Calculated properties

Nb₂S₅ in Cmmm / rSCAN / density of states at the Fermi level 0.653 states/eV per atom
NiPdRh₄S₈ in F4̄3m, pressurized to 1.5 GPa / MACE-MPA-0 (machine-learned potential) / volume 17 Å³ per atom
HfTi3Si4 in P21/m, P21/m order with 40% unlike pairs / MACE-MPA-0 (machine-learned potential) / formation energy -0.8 eV per atom
LiAgN2O4 in Cm / PBE+D3(BJ) / volume 12 Å³ per atom
Hg₂PCl in P3m1 / PET-OMat-S (machine-learned potential) / volume 30 Å³ per atom
FePd₆Au in P4/mmm, +0.5% (110) biaxial strain / PBEsol / density of states within about 0.2 eV of the Fermi level 1.007 states/eV per atom / spin polarisation near the Fermi level -27.64 % / largest spin moment on one atom 3.362 μB
wurtzite GaP in P6₃mc, uniaxial [11̄00] strain of +1.5%, laterally clamped / PBEsol / mean electron effective mass 0.17 electron masses [expt.: unstrained GaP (F-43m): electron mass = 0.35 m_e (298 K)]
Si₂GeN₄ in P2₁/m, uniaxial [100] strain of +2%, laterally clamped / PBE / mean electron effective mass 0.52 electron masses
AgAl in Pmmn, +2.4% biaxial strain in the (010) plane / RPBE / density of states at the Fermi level 0.262 states/eV per atom / energy relative to the unstrained cell 4.507 meV/atom / mean in-plane stress, positive in tension 1.536 GPa
Cs₂TiGe₃O₉ in P6₃/m, +1.5% (0001) biaxial strain / PBE (remark: doubtful) / hole mass (harmonic mean over directions) 3.434 m_e
CrOBr, ultrathin sheet, +3% equibiaxial in-plane strain / optB86b-vdW / ionization potential 5.6 eV
TiPd₅ in F4̄3m / EAM (force field) / shear modulus (Hill average) 44.27 GPa / Young's modulus (Hill average) 121.8 GPa / elastic constant C11 207.0 GPa / elastic constant C12 140.3 GPa / elastic constant C44 53.52 GPa
MnFeNi₆ in Cmmm, -1.5% (001) biaxial strain / MACE-MPA-0 (machine-learned potential) / volume 11 Å³ per atom
K₂SnBr₆ in Fm3̄m, pressurized to 2 GPa / SCAN / mean electron effective mass 0.23 electron masses
CoAgCu₂ in Pmm2 / PBEsol / net magnetic moment 0.4 μB per atom
Ga in Cmce, -1% biaxial strain in the (100) plane / PBE (remark: doubtful: the k-mesh, or the interpolation on it, may be too coarse) / energy relative to the unstrained cell 1.297 meV/atom / mean in-plane stress, positive in tension -1.087 GPa
Fe₃Co₃Ga₂C in P4mm, pressurized to 3 GPa / PBEsol / net magnetic moment 0.8 μB per atom
LaReFe₉Co₂ in Imm2 / PBE / net magnetic moment 1.6 μB per atom
ordered Sn₀.₃Si₀.₇ in R3m, -0.8% (0001) biaxial strain / r²SCAN / energy relative to the unstrained cell 1.671 meV/atom / mean in-plane stress, positive in tension -1.398 GPa
Pb₂CdSn₃Te₆ in P4/mmm, uniaxially strained by +1% along [110] / optB86b-vdW / energy relative to the unstrained cell 1.090 meV/atom / uniaxial stress, positive in tension 1.101 GPa
Ga₂SbBr in P6̄m2 / PET-MAD-S 1.6 (machine-learned potential) (remark: doubtful: it includes the strain energy of another functional's geometry) / formation energy -0.1 eV per atom
HfTiNb2Si4 in Pm, -1.5% biaxial strain in the (100) plane / r²SCAN / density of states within about 0.2 eV of the Fermi level 0.438 states/eV per atom / energy relative to the unstrained cell 8.180 meV/atom / mean in-plane stress, positive in tension -5.540 GPa
Mo₃VS₈ in Pmm2, +1% (010) biaxial strain / LDA / calculated band gap 0.0 eV
KFeSe₂ in C2/c, +2% (001) biaxial strain / LDA / largest spin moment on one atom 2.876 μB [expt.: unstrained KFeSe2 (C2/c): ordered moment = 3 μB (for Fe, give or take 0.2)]